Compound; Symmetry; System; Method; Remark; Result; measured
Sn2GeSe6; -; sheet; HSE06+D3(BJ); -; electron affinity (EA) 5.39 eV; -
Ti3Co2NiSi3; Amm2; In replacing Si (In(Si)) (next to 4 Co, 2 Ni and 3 Ti), 16.7% In-doped; DFT (LDA); -; density of states N(E) averaged over approximately EF ± 0.4 eV 0.694 states/eV per atom; -
Ge4Si; I-4m2; Bi substituting for Si, 1 in 6; MACE-MPA-0 (machine-learned potential); -; energy of substitution 0.85 eV; -
ordered W0.5Mo0.5O3; Pm; sheet, 1 monolayer; rev-vdW-DF2; doubtful; electron affinity (EA) 7.24 eV; -
GaB2N3; Imm2; (100) surface, 4.1 Å film; rSCAN; -; calculated bandgap 1.38 eV; -
aluminium oxide; R-3; -; DFT-PBE; -; calculated min. direct gap 5.984 eV; Al2O3 (R-3c): band gap 8.8 eV
platinum disulphide; P-3m1; sheet, 3L; DFT-PBEsol; -; IP 5.22 eV; -
zincblende indium monobismuthide; -; (110) slab, 11.8 Å thick film; DFT-PBEsol; -; IP 4.13 eV; -
ordered ZrGe0.5Si0.5O4; I-4; neutral Ge-on-Zr antisite defect (Ge(Zr)) (site 2 of 2), 24-atom supercell; HSE03; doubtful; calculated widest gap in the density of states around EF 2.722 eV; -
graphite (C); P63/mmc; sheet, 5 layers; DFT-r2SCAN; doubtful; E_vac − EF 4.37 eV; C (graphene, P63/mmc): work function 4.39 eV (monolayer, threshold X-PEEM)
ZnAlGaSe4; I-4; Cd substituting for Ga, 1 in 5; DFT-PBEsol; -; energy of substitution 1.31 eV; -
ordered Si3Sn1.5Ge0.5C; P3; neutral Si-on-C antisite defect (Si(C)) (site 1 of 2), 36-atom supercell, referenced to the pure elements; PET-MAD-S 1.6 (machine-learned potential); -; formation energy E_f 0.16 eV; -
InGa2Al3P6; Cm; -; revPBE; doubtful: it includes the strain energy of another functional's geometry; energy of mixing ΔE_mix (reference states: GaAlP2 and InAlP2, both in space group R3m) -0.655 meV atom⁻¹; -
zinc tin nitride; R3m; neutral Zn monovacancy (V(Zn)), 28-atom supercell; DFT-PBEsol; doubtful: the moment doesn't fit the electron count, so bands are partly filled on this k-mesh; "total magnetic moment per cell 1.63 Bohr magnetons; maximum spin magnetic moment on a single atom 0.297 Bohr magnetons"; -
CuAl2-type CrSb2; I4/mcm; neutral Li interstitial, 24-atom cell; DFT-r2SCAN; -; "density of states N(E) averaged over approximately EF ± 0.4 eV 0.516 states/eV per atom; spin polarisation near the Fermi level 21.15 %; total magnetic moment per cell 17.36 Bohr magnetons; maximum spin magnetic moment on a single atom 3.102 Bohr magnetons"; -
orthorhombic platinum monogermanide; -; (001) slab, 9.3 Å thick film; DFT-PBE; -; "⟨dNN⟩ 2.508 Å; film thickness (nucleus to nucleus) 8.449 Å; closest atom–atom distance 2.470 Å"; -
PtCuAl4; P4/mmm; (101) surface, 10.1 Å film; DFT-PBEsol; -; surface energy 1.36 J/m2; -
ZrO2; Pca21; -; DFT-PBE; -; "calculated widest gap in the density of states around EF 3.831 eV; calculated E_LUMO − E_HOMO 3.831 eV"; ZrO2 (phase not stated): band gap 5.8 eV
CuGaSeTe; Cc; (010) slab, 12.3 Å thick film; PET-OMAD-S (machine-learned potential); -; surface energy 0.35 J/m2; -
SiGeN2O; P21; -; DFT-PBEsol; -; heat of formation -1.17 eV atom⁻¹; -
PtSeTe; P-3m1; (11-20) slab, 5.9 Å thick film; DFT-PBE; -; surface energy 0.65 J/m2; -
Na2Pt; P63/mmc; (10-10) slab, 12.7 Å thick film; DFT-PBEsol; doubtful; surface energy 0.41 J/m2; -
WSeTe; P-3m1; sheet, 1 monolayer; DFT-r2SCAN; doubtful; electron affinity (EA) 3.96 eV; -
CrSiTe3; R-3; sheet, 2 layers; WC; -; calculated bandgap 0.48 eV; bulk CrSiTe3 (layered rhombohedral R-3): band gap 0.4 eV (single crystal, 300 K, UV-visible absorption)
ordered Sn0.75Si0.25C; P-43m; -; LAK; -; cell volume per atom 14.8 A^3/atom; -
NiAs-type titanium monosulphide; -; -; PET-OMAD-S (machine-learned potential); -; cell volume per atom 14.3 A^3/atom; volume 15.18 Å³/atom (diffraction)
theta-Al2Cu; -; -; DFT-PBE; -; cell volume per atom 14.9 A^3/atom; volume 14.96 Å³/atom (diffraction)
CsGaS2-mC16; C2/c; (001) slab, 11.0 Å thick film; DFT-HSE06; -; calculated bandgap 3.68 eV; -
LiNbO3-type lithium metatantalate; -; -; DFT-PBE; -; heat of formation -2.71 eV atom⁻¹; formation enthalpy -1416 kJ/mol (rhombohedral, powder, 298 K, oxide melt solution calorimetry with thermochemical cycle)
TiSnO4; P21/c; -; DFT-PBE; doubtful: it includes the strain energy of another functional's geometry; heat of formation -2.15 eV atom⁻¹; -
Fe5Co2; C2/m; -; MEAM (force field); -; lowest zone-centre optic mode frequency (negative when imaginary) 98.49 cm^-1; -
GST225; Cm; -; DFT-PBE; -; closest atom–atom distance 2.741 Å; -